Calculations on a C atom (in C6H18HfN3O3; bonded to 3 H and N; one of 5 alike) of the adsorbed product of the step O-Hf(NMe2)3* + O3 → O-Hf(NMe2)2(NMeCH2-OOOH)* (earlier: Hf(NMe2)4 binds at O-H and loses NMe2 as HNMe2) on hydroxylated monoclinic HfO2(-111), with 2.3 terminal OH and 2.3 bridging OH per nm² (coverage 0.76 per nm²) with r2SCAN ΔSCF on r2SCAN+rVV10 geometries (remark: not checked against measurements; the product may have lower forms) yield a core-level shift (CLS) of C 1s referenced to the C atom with 3 H and one N as nearest neighbors in an isolated Hf(NMe2)4 molecule of -0.77 eV, a C 1s binding-energy shift excluding final-state relaxation (reference: C bonded to 3 H and N in the gas-phase Hf(NMe2)4 precursor) of 0.32 eV and a final-state relaxation part of the C 1s chemical shift relative to C bonded to 3 H and one N in an isolated Hf(NMe2)4 molecule of -1.09 eV. With rev-vdW-DF2, we obtain for the band of the rock of CH3 bonded to C (mixed with the rock of CH2 bonded to two C; rock of CH2 bonded to C and Si; the lower in wavenumber of 2 such; one mode per cell) at the reacting site after the step Si-H* + Si(nPr)(OMe)3 → Si-Si(nPr)(OMe)2* + MeOH on dimerized Si(100) slab (2×1 reconstruction, one terminal H per dimer atom) (simulation cell of 1.2 nm²) (remark: not checked against measurements; the product may have lower forms) an IR intensity per cell with the field normal to the surface of 17 km/mol. Calculations on W on Al's site in GaAl7N8 (Cm) (an ordered alloy, on the 4b site with 4 N neighbours at a mean 1.89 Å) with DFT (r2SCAN) yield a QTAIM charge of the W atom with the defect in the +3 charge state of 2.57 e, a QTAIM charge of the W atom with the defect in the +2 charge state of 2.28 e and a QTAIM charge of the W atom with the defect in the +1 charge state of 1.95 e. Calculations on the aqueous conversion of [Si(C3H2O4)(C3H3O4)(OH)(H2O)2] (octahedral, singlet, ligand bound by 3 carboxyl O, protonated at carboxyl O) to [Si(C3H2O4)2(H2O)2] (octahedral, singlet, ligand bound by 4 carboxyl O) (balanced by liquid water; ligand, in any protonation state: malonate) with LC-ωPBE-D3(BJ)/SMD//B3LYP-D4 with no outer waters (remark: not checked against measurements) yield a standard Gibbs free energy change at 25 °C of -11.7 kJ mol⁻¹. Calculations on an O atom (bonded to 1 In and 2 Zn; 3.56 Å from the defect) at an O vacancy holding one H (charge -1; as H on metal; the missing O was bonded to 1 In, 1 Ga and 1 Zn; nearest metals Ga at 1.8 Å, Zn at 2.0 Å, In at 2.5 Å, Zn at 3.0 Å and Zn at 3.3 Å) in amorphous oxide with a metal composition of In:Ga:Zn = 2:1:2 with LAK on r2SCAN geometries (remark: such values missed their lab check; a learned potential made the glass; it may ionize in a larger cell; metals trap two of the electrons, and in HSE06 such forms are almost never as stable as charge +1; includes a lasting rearrangement of the glass) yield a ¹⁷O quadrupolar coupling constant C_Q of 4.60 MHz. Calculations on the first transition state in the aqueous cleavage of the Ge-Ge bond of Ge(GeH3)2(OH)-GeH3 (a cluster model of germanium) by HF (3 further explicit waters, etchant at 1 mol/L, direct path with no adduct; at this point: Ge-F forms, Ge-Ge breaks and 2 H transfers) with ωB97M-V/SMD//B3LYP-D4 yield a Ge–Ge(leaving group) Wiberg bond index of 0.07, an IAO atomic charge at the Ge centre of 0.93 e, an IAO atomic charge on the departing Ge atom of -0.38 e and a Wiberg bond order (WBO) of the forming germanium–fluorine bond of 0.56. Calculations on HfO2 (polar orthorhombic Pca2₁) doped with Ni on 3.12% of the cation sublattice and charge-balanced by vacancies on 1.56% of O sites (zero pressure, single Hf31NiO63 SQS realization, uniform (no nucleation or domain walls) switching via Pbcm with through-plane O displacement past the cations) with DFT (r2SCAN) (remark: not checked against measurements) yield an energy barrier to polarisation reversal, ΔEb of 177.6 meV per formula unit, an energy of the switched state relative to the initial state, with the dopant sites unchanged of 0.0 meV per formula unit and a switched charge density along c divided by two (Ps) of 68.8 μC/cm2. Calculations on the aqueous oxidation of the Ge-Ge bond of GeH2(GeH3)-GeH3 (a cluster model of germanium) by peracetic acid (3 further explicit waters, etchant at 1 mol/L, one-step oxidation) with ωB97M-V/SMD//B3LYP-D4 (remark: this method missed its lab check; B3LYP-D4 and ωB97M-V disagree, so the saddle may be misplaced; probably too high, as this functional overestimates saddles with a long O-O bond; ωB97M-V's barriers for Ge and SiGe are far above those from measured etch rates) yield a ΔG‡ at 25 °C (maximum rise in G from the reactants or any prior minimum) of 156.9 kJ mol⁻¹, a base-10 logarithm of the per-bond Eyring rate in s⁻¹ at 25 °C and an etchant concentration of 1 mol L⁻¹ of -14.7 and a log k2 (Eyring, per bond, k2 in M⁻¹ s⁻¹, 25 °C, infinite dilution) of -14.7. With r2SCAN+rVV10, we obtain for WS2 (4 layers, stacking AbA/BaB/AbA/BaB) (stacking sequence read from the bottom up, capital letters denote anions) (remark: not checked against measurements) a mean electrostatic potential at the atomic positions in layer 2 referenced to that in layer 1 (bottom layer counted first) of 6.9 mV, a sheet density of electrons donated by layer 1 to layer 2 above of -0.06 ×10¹² cm⁻², a mean electrostatic potential at the atomic positions in layer 3 referenced to that in layer 2 (bottom layer counted first) of 0.0 mV, a sheet density of electrons donated by layer 2 to layer 3 above of 0.00 ×10¹² cm⁻², a mean electrostatic potential at the atomic positions in layer 4 referenced to that in layer 3 (bottom layer counted first) of -6.9 mV and a sheet density of electrons donated by layer 3 to layer 4 above of 0.06 ×10¹² cm⁻². With ωB97M-V//PBE0-D3(BJ), we obtain for the gas-phase reaction BiMe3 → BiMe2 + Me (remark: not checked against measurements) a reaction enthalpy for bond cleavage at 298 K of 213.4 kJ mol⁻¹, a G(products) − G(reactants) at 298 K and 1 bar of 166 kJ mol⁻¹, a G(products) − G(reactants) at 500 K and 1 bar of 134 kJ mol⁻¹ and a G(products) − G(reactants) at 700 K and 1 bar of 101 kJ mol⁻¹. With r2SCAN+rVV10, we obtain for HfO2 (polar orthorhombic Pca2₁) doped with Gd on 6.25% of the cation sublattice and charge-balanced by vacancies on 1.56% of O sites (ε_biax = +1%, (111) film, one Hf30Gd2O63 SQS, monodomain, axes: 1 long, 3 along P (P = 0 in fluorite)) (remark: not checked against measurements) an elastic stiffness constant C44 of 88 GPa, an elastic stiffness constant C55 of 77 GPa and an elastic stiffness constant C66 of 116 GPa. Calculations on an O atom (bonded to 1 Ga and 2 Zn; 3.26 Å from the defect) at an O vacancy (charge +2; the missing O was bonded to 2 In, 1 Ga and 1 Zn; nearest metals In at 2.4 Å, In at 2.5 Å, Zn at 2.5 Å, Ga at 2.9 Å and Ga at 3.4 Å) in a-InGaZnO4 model prepared by cooling at 3 K/ps with DFT (r2SCAN) (remark: not checked against measurements; a learned potential made the glass; without the cell's charged background, about 0.2 eV higher per unit of positive charge; with the core hole its sign may differ) yield an initial-state O 1s core-level binding energy shift relative to the O average in the defect-free film of -0.50 eV and an O 1s binding energy shift in the initial-state approximation, relative to the same atom without the defect of -0.34 eV. With r2SCAN ΔSCF on r2SCAN+rVV10 geometries, we obtain for a surface N atom (bonded to 3 Si; 1.7 Å below the surface's top heavy atom; N-Si 1.70 to 1.75 Å; one of 9 alike) of bare β-Si3N4(0001) (remark: its lab check passed, but had no case like this; the surface is metastable, as it has a lower form) a N 1s CEBE (vs. vacuum, calibrated to one measured line) of 402.98 eV. With optB88-vdW//r2SCAN+rVV10, we obtain for H2 adsorbed on a full inhibitor layer of hexamethyldisilazane (bound by SiMe3(NHSiMe3) + H* → SiC3H9* + SiC3H11N; 0.7 per nm²) on methylated amorphous SiO2 (a model of SiOCH), with 2.8 Si-CH3 and 1.4 OH per nm² (1.45 nm² cell) (remark: r2SCAN+rVV10 missed its lab check on layers' densities and losses; one patch of a glass that a learned potential made; the slab may have a lower form) a ΔE_ads for the molecularly adsorbed state (negative = stable) of -0.11 eV. Calculations on the initial uptake of bis(ethylcyclopentadienyl)ruthenium after the inhibitor aniline (100 Pa; a full layer wherever it stays) on Ru(0001) (bare) vs. AlN(0001) (top Al sites: 3/4 NH2, 1/4 NH3) (precursor pressure of 10 Pa) with transition-state theory on rev-vdW-DF2//r2SCAN+rVV10 (no better than guessing on published processes) (remark: this method missed its lab check on sticking probabilities; first steps on ideal surfaces, not a film's selectivity; this approach missed its lab check on selectivity; uptake on AlN may be too low; uptake on Ru(0001) may be too high) yield a log10 of the uptake rate ratio of Ru(0001) to AlN at 150 °C of 37.0, a log10 of the uptake rate ratio of Ru(0001) to AlN at 250 °C of 30.8 and a log10 of the uptake rate ratio of Ru(0001) to AlN at 350 °C of 26.4. With hybrid DFT (HSE06), we obtain for a Ga dangling bond (backed by three N) with added O near the interface of SiO2 on the polar faces of GaN (0.6 Å into the GaN from interface 1, the Ga face, (0001), of GaN against SiO2) (remark: one site in one model; the site was built around H, so may be tight; a lower structure may be missing; the passivant also bonds to other atoms; not checked against measurements) a passivation reaction energy relative to O2 molecules, with the Fermi level at GaN midgap (negative if exothermic) of -0.67 eV and a passivation reaction energy (negative if exothermic) from H2O, releasing H2 (Fermi level at mid-gap of GaN) of 1.94 eV. Calculations on the gas-phase DEA reaction CCl2I2 + e⁻ → CClI2⁻ + Cl with PBE0-D3(BJ)//ωB97X-D3(BJ) (remark: not checked against measurements) yield a thermochemical threshold Eth(0 K) of 0.55 eV. With DFT (r2SCAN), we obtain for a Zn atom (bonded to 4 O; 3.76 Å from the defect) at interstitial H (charge +1; as a hydroxyl; nearest metals Ga at 2.5 Å, In at 2.6 Å, Zn at 2.7 Å, Ga at 2.9 Å and Ga at 3.3 Å) in amorphous oxide with a metal composition of In:Ga:Zn = 1:3:2 (remark: not checked against measurements; a learned potential made the glass; without the cell's charged background, about 0.2 eV higher per unit of positive charge; with the core hole its sign may differ) an initial-state Zn 1s core-level binding energy shift relative to the Zn average in the defect-free film of -0.13 eV and a Zn 1s binding energy shift in the initial-state approximation, relative to the same atom without the defect of 0.10 eV. With r2SCAN+rVV10, we obtain for a free-standing (110) slab of polar orthorhombic (Pca21) Hf0.5Zr0.5O2 with 8 cation layers (P ∥ c, alternating Hf/Zr planes, 2 H2O(ads)/37 Å² on each face) (remark: not checked against measurements; sensitive to the arrangement of H) a cation sublattice layer spacing L1–L2 (L1 at the face with the higher vacuum level E_vac) of 1.599 Å, a cation sublattice layer spacing L2–L3 (L1 at the face with the higher vacuum level E_vac) of 2.038 Å, a cation sublattice layer spacing L3–L4 (L1 at the face with the higher vacuum level E_vac) of 1.599 Å, a cation sublattice layer spacing L4–L5 (L1 at the face with the higher vacuum level E_vac) of 2.047 Å, a cation sublattice layer spacing L5–L6 (L1 at the face with the higher vacuum level E_vac) of 1.597 Å and a cation sublattice layer spacing L6–L7 (L1 at the face with the higher vacuum level E_vac) of 2.043 Å. Calculations on the reaction BuPO3H2 → O2P(OH)Bu* + H* (by O-H scission; BuPO3H2 = butylphosphonic acid) on OH-terminated amorphous TiO2 (4.1 OH nm⁻²) (1.46 nm² slab cell, gas phase at 10 Pa) with transition-state theory on HSE06-D3(BJ)//r2SCAN+rVV10 (remark: r2SCAN+rVV10 missed its lab check on sticking probabilities; one patch of a glass that a learned potential made) yield a log10(k/s⁻¹) from the adsorbed state at 250 °C of 9.8. With r2SCAN on HSE06 geometries, we obtain for interstitial H paired with a substitutional P impurity at the N site in GaN (charge 0, spin 1/2, about Cs symmetry, nucleus: H with 1 P at 1.69 Å, part of the defect and with the most spin) (remark: this charge is never the stable one) an isotropic hyperfine constant a of the ¹H nucleus of 723 MHz, an axial component b of the ¹H hyperfine tensor (with A∥ = a + 2b) of 2.38 MHz and a N↑ − N↓ in the atom's Voronoi cell of 0.354 electrons. Calculations on a C atom (in C8H10O2Ru; bonded to 3 C and Ru; one of 2 alike) of the adsorbed product of the step Ru(dmbd)(CO)3 → Ru(dmbd)(CO)2* + CO* (dmbd = 2,3-dimethylbutadiene) on clean Ta(110) (areal coverage of 0.81 per square nanometer) with r2SCAN ΔSCF on r2SCAN+rVV10 geometries (remark: its lab check passed, but had no case like this; the product may have lower forms; a charge-transfer final state, so the main line may lie higher) yield a C 1s BE (vs. EF, one-point calibration to experiment) of 284.75 eV. With ωB97M-V//ωB97X-D3(BJ), we obtain for the gas-phase ion-pair formation e⁻ + HNsBu2 → CH3CH2CH(CH3)NHC(CH3)CH2CH3⁺ + H⁻ + e⁻ (parent molecule: di-sec-butylamine) (remark: not checked against measurements) a thermochemical threshold Eth(0 K) of 7.65 eV. With DFT (r2SCAN), we obtain for N substituting for Rh in an off-center position in RhSi (P2_13) (remark: a host atom left its site as it relaxed) an Ω_rel (supercell size: 216 sites) of 2.5 Å3, a shortest defect–Si distance of 1.76 Å, an off-center displacement of the N defect atom of 1.20 Å and a Bader charge of the N defect atom of -2.15 e. With rev-vdW-DF2, we obtain for tetragonal Mo5Si3 an average volume per atom of 14.3 Å³/atom. Experimentally, Mo5Si3 (I4/mcm) has a volume of 14.17 Å³/atom (diffraction). With ωB97M-V//ωB97X-D3(BJ), we obtain for the gas-phase ion-pair formation e⁻ + SnMe2F → SnMeF⁺ + CH3⁻ + e⁻ (remark: not checked against measurements) a thermochemical threshold Eth(0 K) of 9.94 eV. With harmonic transition-state theory on optB88-vdW//rev-vdW-DF2, we obtain for hydrogen transfer from adsorbed Ta(NH)I4 to the N-terminated ε-TaN(10-11) surface to form adsorbed TaNI4 (remark: the same calculation in rev-vdW-DF2 missed its lab check on barriers; only an estimate, as no saddle converged; further bonds break past the saddle) a log10 kf(200 °C) in s⁻¹ of 6.8, a log10 kf(300 °C) in s⁻¹ of 7.9, a log10 kf(400 °C) in s⁻¹ of 8.7 and a common logarithm of the rate constant of the back reaction in s⁻¹ per site, at 300 °C and unit coverages of -1.0. With optB86b-vdW on r2SCAN geometries, we obtain for vacancy-mediated W diffusion in Ti2CN (I4_1/amd) (ordered alloy, substitutional on the Ti site, paired with a Ti vacancy) (remark: not checked against measurements; activation energies built on it missed their lab check) an activation energy for migration in the [100] direction of 4.80 eV, an upper-bound activation energy for migration in three dimensions of 5.44 eV and a peak energy of the highest impurity–vacancy exchange step, measured from the most strongly bound impurity–vacancy pair of 4.80 eV. With DFT (r2SCAN), we obtain for Ru-terminated CsCl-type RuSi(100) with a flat, clean surface (primitive surface cell) a first-to-second-layer spacing relaxation, Δd12 (contraction negative) of -17.3 %. Calculations on Zr substituting for Mo in free-standing monolayer 2H-MoS2 with r2SCAN+rVV10 (remark: such values missed their lab check) yield a donor level (0/+) above Ev of -0.21 eV, a donor level (0/+) below Ec of 1.98 eV, a vacuum-referenced (+1/0) charge transition level of -6.37 eV, an acceptor level (-/0) above Ev of 0.68 eV, an acceptor level (-/0) below Ec of 1.09 eV and a vacuum-referenced (0/-1) charge transition level of -5.48 eV. With r2SCAN with semicore states, we obtain for an In atom (bonded to 5 O at 2.02 to 2.25 Å) in amorphous In-Ga-O with In:Ga = 3:1 (quenched structure 3, no defects) (remark: such values missed their lab check, which had only other elements; a learned potential made the glass; the sign means little, as η is near 1) a ¹¹⁵In NMR quadrupolar coupling parameter C_Q of 284 MHz. With ωB97M-V//ωB97X-D3(BJ), we obtain for the gas-phase dissociative ionization e⁻ + GeMeI2 → GeI2⁺ + CH3 + 2 e⁻ (remark: not checked against measurements) a thermochemical threshold Eth(0 K) of 10.40 eV.